{"compound": "zinc-blende ZnSe", "space_group": "F-43m", "method": "DFT (PBEsol)", "orientation-averaged phonon thermal conductivity at 300 K [W/(m K)]": 20.29, "direction-averaged lattice contribution to the thermal conductivity at 300 K with every element isotopically pure [W/(m K)]": 21.36, "lab value": "thermal conductivity = 19 W/(m K) (sphalerite)"}
{"compound": "ordered Mg₀.₂₅Zn₀.₇₅S", "space_group": "I4̄2m, tetragonal", "method": "PET-MAD-S 1.6 (machine-learned potential)", "orientation-averaged phonon thermal conductivity at 300 K [W/(m K)]": 20.66, "κph(300 K) perpendicular to the c axis [W/(m K)]": 21.00, "c-axis κ_lat at 300 K [W/(m K)]": 19.99, "direction-averaged lattice contribution to the thermal conductivity at 300 K with every element isotopically pure [W/(m K)]": 21.58}
{"compound": "zinc blende gallium monophosphide", "space_group": "F4̄3m, cubic", "system": "at 2 GPa", "method": "PET-OMat-S (machine-learned potential)", "orientation-averaged phonon thermal conductivity at 300 K [W/(m K)]": 110.5, "direction-averaged lattice contribution to the thermal conductivity at 300 K with every element isotopically pure [W/(m K)]": 124.2, "lab value": "GaP (F-43m) at ambient pressure: thermal conductivity = 110 W/(m K) (300 K)"}
{"compound": "LiBGeO₄", "space_group": "I4̄, tetragonal", "system": "+0.8% biaxial strain in the (001) plane", "method": "PET-OMat-S (machine-learned potential)", "orientation-averaged phonon thermal conductivity at 300 K [W/(m K)]": 16.17, "κph(300 K) perpendicular to the c axis [W/(m K)]": 16.20, "c-axis κ_lat at 300 K [W/(m K)]": 16.11, "direction-averaged lattice contribution to the thermal conductivity at 300 K with every element isotopically pure [W/(m K)]": 16.78}
{"compound": "antifluorite dilithium oxide", "system": "-3% biaxial strain in the (001) plane", "method": "PET-OMAD-S (machine-learned potential)", "orientation-averaged phonon thermal conductivity at 300 K [W/(m K)]": 27.21, "κph(300 K) perpendicular to the c axis [W/(m K)]": 26.45, "c-axis κ_lat at 300 K [W/(m K)]": 28.75, "direction-averaged lattice contribution to the thermal conductivity at 300 K with every element isotopically pure [W/(m K)]": 28.31}
{"compound": "B3 beryllium selenide", "method": "DFT (PBEsol)", "orientation-averaged phonon thermal conductivity at 300 K [W/(m K)]": 111.0, "direction-averaged lattice contribution to the thermal conductivity at 300 K with every element isotopically pure [W/(m K)]": 268.3}
{"compound": "wurtzite zinc monoxide", "system": "+0.8% biaxial strain in the (0001) plane", "method": "PET-MAD-S 1.6 (machine-learned potential)", "orientation-averaged phonon thermal conductivity at 300 K [W/(m K)]": 53.93, "κph(300 K) perpendicular to the c axis [W/(m K)]": 50.32, "c-axis κ_lat at 300 K [W/(m K)]": 61.15, "direction-averaged lattice contribution to the thermal conductivity at 300 K with every element isotopically pure [W/(m K)]": 60.20, "lab value": "unstrained ZnO (P63mc): thermal conductivity = 54 W/(m K) (single crystal, along c, 300 K); unstrained ZnO (wurtzite, P63mc): thermal conductivity = 54 W/(m K) (approximate value), thermal conductivity = 60 W/(m K) (in the basal plane)"}
{"compound": "rock salt strontium monoselenide", "space_group": "Fm3̄m, cubic", "method": "DFT (PBEsol)", "orientation-averaged phonon thermal conductivity at 300 K [W/(m K)]": 14.97, "direction-averaged lattice contribution to the thermal conductivity at 300 K with every element isotopically pure [W/(m K)]": 15.95}
{"compound": "ZnMgSSe", "space_group": "P3m1, trigonal", "system": "at 6 GPa", "method": "PET-MAD-S 1.6+D3(BJ) (machine-learned potential)", "orientation-averaged phonon thermal conductivity at 300 K [W/(m K)]": 10.67, "κph(300 K) perpendicular to the c axis [W/(m K)]": 11.32, "c-axis κ_lat at 300 K [W/(m K)]": 9.358, "direction-averaged lattice contribution to the thermal conductivity at 300 K with every element isotopically pure [W/(m K)]": 11.27}
{"compound": "half-Heusler NiTiSi", "system": "at 10 GPa", "method": "PET-OMat-S (machine-learned potential)", "orientation-averaged phonon thermal conductivity at 300 K [W/(m K)]": 42.20, "direction-averaged lattice contribution to the thermal conductivity at 300 K with every element isotopically pure [W/(m K)]": 47.92}
{"compound": "zinc blende cadmium(II) telluride", "method": "PET-MAD-S 1.6 (machine-learned potential)", "orientation-averaged phonon thermal conductivity at 300 K [W/(m K)]": 5.914, "direction-averaged lattice contribution to the thermal conductivity at 300 K with every element isotopically pure [W/(m K)]": 6.045, "lab value": "thermal conductivity = 6.28 W/(m K) (lattice part)"}
{"compound": "delafossite CuYO₂", "space_group": "R3̄m, rhombohedral", "method": "PET-OMAD-S+D3(BJ) (machine-learned potential)", "orientation-averaged phonon thermal conductivity at 300 K [W/(m K)]": 14.00, "κph(300 K) perpendicular to the c axis [W/(m K)]": 13.03, "c-axis κ_lat at 300 K [W/(m K)]": 15.94, "direction-averaged lattice contribution to the thermal conductivity at 300 K with every element isotopically pure [W/(m K)]": 14.13}
{"compound": "ZrO2", "space_group": "P42/nmc", "system": "+1% uniaxial strain along [110]", "method": "PET-OMat-S (machine-learned potential)", "orientation-averaged phonon thermal conductivity at 300 K [W/(m K)]": 3.537, "κph(300 K) perpendicular to the c axis [W/(m K)]": 3.832, "c-axis κ_lat at 300 K [W/(m K)]": 2.945, "direction-averaged lattice contribution to the thermal conductivity at 300 K with every element isotopically pure [W/(m K)]": 3.543, "lab value": "unstrained ZrO2 (P42/nmc): thermal conductivity = 2.3 W/(m K) (TZP ceramic)"}
{"compound": "ordered Ga₀.₅Al₀.₅As", "space_group": "P3m1, trigonal", "system": "at 8 GPa", "method": "PET-OMat-S+D3(BJ) (machine-learned potential)", "orientation-averaged phonon thermal conductivity at 300 K [W/(m K)]": 26.19, "κph(300 K) perpendicular to the c axis [W/(m K)]": 26.96, "c-axis κ_lat at 300 K [W/(m K)]": 24.64, "direction-averaged lattice contribution to the thermal conductivity at 300 K with every element isotopically pure [W/(m K)]": 26.48, "lab value": "Ga0.5Al0.5As (alloy, F-43m) at ambient pressure: thermal conductivity = 11 W/(m K) (alloy)"}
{"compound": "cubic boron monoarsenide", "space_group": "F4̄3m, cubic", "method": "PET-OMat-S (machine-learned potential)", "orientation-averaged phonon thermal conductivity at 300 K [W/(m K)]": 1023, "direction-averaged lattice contribution to the thermal conductivity at 300 K with every element isotopically pure [W/(m K)]": 1156, "lab value": "thermal conductivity = 1300 W/(m K) (zincblende, single crystal, 298 K, nearly defect-free)"}
{"compound": "Al₂InPAs₂", "space_group": "P3m1, trigonal", "system": "-2.25% uniaxial strain along [1-100]", "method": "PET-OMat-S (machine-learned potential)", "orientation-averaged phonon thermal conductivity at 300 K [W/(m K)]": 15.62, "κph(300 K) perpendicular to the c axis [W/(m K)]": 18.75, "c-axis κ_lat at 300 K [W/(m K)]": 9.347, "direction-averaged lattice contribution to the thermal conductivity at 300 K with every element isotopically pure [W/(m K)]": 15.63}
{"compound": "β-cristobalite SiO2", "space_group": "I-42d", "method": "PET-OMAD-S (machine-learned potential)", "orientation-averaged phonon thermal conductivity at 300 K [W/(m K)]": 10.54, "κph(300 K) perpendicular to the c axis [W/(m K)]": 10.93, "c-axis κ_lat at 300 K [W/(m K)]": 9.756, "direction-averaged lattice contribution to the thermal conductivity at 300 K with every element isotopically pure [W/(m K)]": 10.55, "lab value": "SiO2 (P3221): thermal conductivity = 6.21 W/(m K) (in the basal plane, 300 K, TPRC recommended value from measurements); SiO2 (amorphous, vitreous silica): thermal conductivity = 1.4 W/(m K) (298 K); SiO2 (α-quartz, P3121): thermal conductivity = 8.8 W/(m K) (single crystal, along c, 350 K)"}
{"compound": "w-BN", "space_group": "P63mc", "method": "PET-MAD-S 1.6 (machine-learned potential)", "orientation-averaged phonon thermal conductivity at 300 K [W/(m K)]": 661.2, "κph(300 K) perpendicular to the c axis [W/(m K)]": 678.8, "c-axis κ_lat at 300 K [W/(m K)]": 625.9, "direction-averaged lattice contribution to the thermal conductivity at 300 K with every element isotopically pure [W/(m K)]": 1180, "lab value": "BN (cubic, F-43m): thermal conductivity = 749 W/(m K) (300 K); BN (hexagonal, P63/mmc): thermal conductivity = 400 W/(m K) (in the basal plane), thermal conductivity = 3 W/(m K) (along c, approximate value)"}
{"compound": "CsNaS", "space_group": "P4/nmm", "system": "at 1.5 GPa", "method": "PET-MAD-S 1.6 (machine-learned potential)", "orientation-averaged phonon thermal conductivity at 300 K [W/(m K)]": 2.279, "κph(300 K) perpendicular to the c axis [W/(m K)]": 2.436, "c-axis κ_lat at 300 K [W/(m K)]": 1.965, "direction-averaged lattice contribution to the thermal conductivity at 300 K with every element isotopically pure [W/(m K)]": 2.282}
{"compound": "wurtzite ZnTe", "space_group": "P63mc", "system": "at 3 GPa", "method": "PET-OMAD-S (machine-learned potential)", "orientation-averaged phonon thermal conductivity at 300 K [W/(m K)]": 15.91, "κph(300 K) perpendicular to the c axis [W/(m K)]": 15.22, "c-axis κ_lat at 300 K [W/(m K)]": 17.27, "direction-averaged lattice contribution to the thermal conductivity at 300 K with every element isotopically pure [W/(m K)]": 16.71, "lab value": "ZnTe (F-43m) at ambient pressure: thermal conductivity = 0.18 W/(cm K) (300 K, lattice part); ZnTe (cubic, F-43m) at ambient pressure: thermal conductivity = 0.18 W/(cm K), or 18 W/(m K) (300 K)"}
{"compound": "NiHfGe", "space_group": "F4̄3m, cubic", "method": "PET-OMat-S (machine-learned potential)", "remark": "doubtful", "orientation-averaged phonon thermal conductivity at 300 K [W/(m K)]": 16.73, "direction-averaged lattice contribution to the thermal conductivity at 300 K with every element isotopically pure [W/(m K)]": 17.47}
{"compound": "B3 aluminium arsenide", "system": "-2.4% uniaxial strain along [110]", "method": "PET-OMAD-S (machine-learned potential)", "orientation-averaged phonon thermal conductivity at 300 K [W/(m K)]": 63.80, "direction-averaged lattice contribution to the thermal conductivity at 300 K with every element isotopically pure [W/(m K)]": 63.80, "lab value": "unstrained AlAs (F-43m): thermal conductivity = 84 W/(m K) (bulk, approximate value)"}
{"compound": "B₂AsSb", "space_group": "P4̄m2, tetragonal", "system": "-1.5% biaxial strain in the (001) plane", "method": "PET-OMAD-S+D3(BJ) (machine-learned potential)", "orientation-averaged phonon thermal conductivity at 300 K [W/(m K)]": 181.3, "κph(300 K) perpendicular to the c axis [W/(m K)]": 201.0, "c-axis κ_lat at 300 K [W/(m K)]": 141.9, "direction-averaged lattice contribution to the thermal conductivity at 300 K with every element isotopically pure [W/(m K)]": 202.7}
{"compound": "CdCl2-type CdBr2", "space_group": "R-3m", "system": "+1.5% uniaxial strain along [11-20]", "method": "PET-OMat-S+D3(BJ) (machine-learned potential)", "orientation-averaged phonon thermal conductivity at 300 K [W/(m K)]": 1.523, "κph(300 K) perpendicular to the c axis [W/(m K)]": 2.011, "c-axis κ_lat at 300 K [W/(m K)]": 0.547, "direction-averaged lattice contribution to the thermal conductivity at 300 K with every element isotopically pure [W/(m K)]": 1.527}